First-principles data

## barium aluminate (BaAl2O4) (P6_322)
DFT-r2SCAN results
bulk modulus: 94 GPa

## IrCo2GdB2 (Cmmm)
DFT-r2SCAN results
bulk modulus: 220 GPa

## AuNa2KO2 (Pnnm)
DFT-PBE results
bulk modulus: 32 GPa

## Pt2SrAs2 (P4/nmm)
DFT-r2SCAN results
bulk modulus: 111 GPa

## Nb4Hg (R-3m)
DFT-r2SCAN results
bulk modulus: 166 GPa

## lepidocrocite (iron oxyhydroxide) (Cmcm)
DFT-r2SCAN results
bulk modulus: 167 GPa
measured: FeO2H (Pnma): bulk modulus 112.3 GPa (powder, energy-dispersive XRD in a multi-anvil press to 7.5 GPa)

## HgTl4Te3 (Ibam)
r²SCAN+rVV10 results
bulk modulus: 26 GPa

## filled skutterudite Fe4NpP12
DFT-r2SCAN results
bulk modulus: 169 GPa

## ZrCuSiP (P4/nmm)
DFT-r2SCAN results
bulk modulus: 146 GPa

## In2Au7Y3 (I4/mmm)
DFT-r2SCAN results
bulk modulus: 105 GPa

## LaAuCd (P-62m)
DFT-r2SCAN results
bulk modulus: 74 GPa

## samarium cobaltite (SmCoO3) (Pnma)
DFT-PBE results
bulk modulus: 187 GPa